Simulation summary

compound  space group  case  theory  remark  result  observed
BaPtGa₃  #107  neutral vacancy on the gallium sublattice (4-fold site), 25-atom supercell, elemental reference states  PET-OMat-S (machine-learned potential)  -  energy of formation 1.1 eV  -
Zr₂PtNi₃Si₄  #115  neutral vacancy on the nickel sublattice (4-fold site), 40-atom supercell, elemental reference states  PBEsol  -  energy of formation 1.4 eV  -
AgAlSeS  #24  -  HSE06  doubtful: the cell is unstable against strain in DFT  incompressibility 60 GPa  -
InGa₆As₆Sb  #8  substitutional tin on the gallium site (site 5 of 6), 1-in-18 replacement  PBEsol  doubtful  substitution energy E_sub 1.0 eV  -
Ba2Pd3As3  Immm  neutral As vacancy (3-fold site), 32-atom cell  PBEsol  -  density of states within about 0.4 eV of the Fermi energy 0.394 states/eV per atom  -
Pt₆Te₇I  #6  pair arrangement: intermediate  PET-MAD-S 1.6 (machine-learned potential)  -  pair binding energy (negative = bound) 0.031 eV  -
Ta2NiPtSi2  P-4m2  -  HSE06  -  density of states within about 0.4 eV of the Fermi energy 0.577 states/eV per atom  -
BeZnSi₂P₄  #82  substitutional antimony on the zinc site, 1-in-4 replacement  vdW-DF2  -  substitution energy E_sub 4.1 eV  -
pyrite PtN₂  -  substitutional nickel on the nitrogen site, 1-in-16 replacement  PBEsol  -  net magnetic moment of the simulation cell (spin only) 1 μB; maximum site-projected spin moment 0.368 μB  -
alpha-TeVO₄  -  -  r2SCAN  -  atomic volume 13 Å3/atom  volume = 12.78 Å³/atom (diffraction)
SnTe₂  #166  sheet, layer count 1  SCAN+rVV10  -  electron work function 5.0 eV  -
ScCuZnAl  #216  neutral scandium-on-zinc antisite, 32-atom supercell, elemental reference states  PET-OMat-S (machine-learned potential)  -  energy of formation 1.1 eV  -
HgZnSSe  #17  substitutional tellurium on the selenium site, with 25% tellurium  HSE06  -  a 5.830 Å; b-axis lattice constant 5.909 Å; c 5.833 Å; mean dopant–neighbour distance over the 4 closest atoms 2.670 Å; ΔV/V (per-atom volumes) 2.874 %  -
Rb₄NiO₄  #12  -  PBEsol  -  a 9.367 Å; b-axis lattice constant 6.349 Å; c 6.155 Å  -
Nb₅GaSn₂  #15  neutral tin-on-gallium antisite, 32-atom supercell, elemental reference states  r2SCAN  -  energy of formation 1.0 eV  -
marcasite-type NiSe₂  #58  substitutional platinum on the nickel site, 1-in-8 replacement  TM  doubtful: it includes the strain energy of another functional's geometry  substitution energy E_sub 0.4 eV  -
V₂MoMn (110) surface  #225  10.4 Å slab  PET-OMat-S (machine-learned potential)  -  surface energy γ 2.8 J/m²  -
BaPo (110) surface  #225  7.5 Å slab  HSE06  -  valence band maximum below the vacuum level 3.9 eV  -
Ca₂Pt₄CuSi₃  #115  neutral copper-on-platinum antisite (site 3 of 3), periodic cell with 30 atoms  r2SCAN+SOC  -  density of states within about 0.4 eV of the Fermi energy 0.476 states/eV per atom  -
V₅Ru₂ (100) surface  #12  9.3 Å slab  r2SCAN  -  electron work function 4.0 eV  -
TiTaN  #156  -  PBEsol  -  density of states within about 0.4 eV of the Fermi energy 0.328 states/eV per atom  -
Ta₃Mo₂Fe (110) surface  #123  4.5 Å slab  PBEsol  -  density of states within about 0.2 eV of the Fermi energy 1.329 states/eV per atom; maximum site-projected spin moment 0.000 μB  -
Sc8RuCu2  P-1  -  optB86b-vdW  -  density of states within about 0.4 eV of the Fermi energy 0.873 states/eV per atom  -
Pd2NiTe4  C2/m  Mn substituting for Pd, 1 in 8  r2SCAN  -  a 12.99 Å; b-axis lattice constant 4.109 Å; c 6.973 Å; mean dopant–neighbour distance over the 7 closest atoms 2.791 Å; ΔV/V (per-atom volumes) 0.695 %  -